Simulation summary

Within HSE06, 1T-MnSe2 (P-3m1, trigonal) (+2.25% (0001) biaxial strain) is found to have a magnetic moment per atom of 1.01 Bohr magnetons per atom. In experiments on MnSe2 (P-3m1), the saturation moment per atom is 1.3 μB (monolayer, film, approximate, MBE-grown on GaSe-seeded GaAs).

Rb2CrBr4 (I4/mmm, tetragonal) (lattice parameters set to Rb2CrCl4 values) was studied in HSE06, where its magnetic moment per atom equals 0.57 Bohr magnetons per atom.

ZrTiPbO2 (Cmcm) was studied in r²SCAN, where its magnetic moment per atom equals 0.24 Bohr magnetons per atom.

Within PBEsol+SOC, L21 TiCo2Ge is found to have a magnetic moment per atom of 0.50 Bohr magnetons per atom. As measured, TiCo2Ge (Fm-3m) has a saturation moment per atom of 0.485 μB (L2_1 Heusler, 5 K, SQUID magnetometry).

Within PBEsol, Sc2Ta3TiFe6 (I4mm, tetragonal) is found to have a magnetic moment per atom of 0.08 Bohr magnetons per atom.

Within PBEsol, CoCu8 (I4/mmm, tetragonal) (lattice parameters set to CoNi8 values) is found to have a magnetic moment per atom of 0.10 Bohr magnetons per atom.

CaLa2CrO6 (R-3) was studied in LDA, where its magnetic moment per atom equals 0.20 Bohr magnetons per atom.

Sc3Co2Ga (P4/mmm) (-1.2% uniaxial strain along [001]) was studied in LDA, where its magnetic moment per atom equals 0.09 Bohr magnetons per atom.

VSn2Se4Te2 (C2/m, monoclinic) was studied in r2SCAN+rVV10 (remark: not the ground state), where its magnetic moment per atom equals 0.20 Bohr magnetons per atom.

CrCo2Al (Fm-3m, cubic) was studied in optB88-vdW, where its magnetic moment per atom equals 0.75 Bohr magnetons per atom. In the lab, it shows a saturation moment per atom of 0.388 μB (at 4.2 or 5 K).

GdKO2 (R-3m, rhombohedral) was studied in r²SCAN, where its magnetic moment per atom equals 1.75 Bohr magnetons per atom.

K2VBr3F (Immm, orthorhombic) (lattice parameters set to K2VCl3F values) was studied in r²SCAN, where its magnetic moment per atom equals 0.43 Bohr magnetons per atom.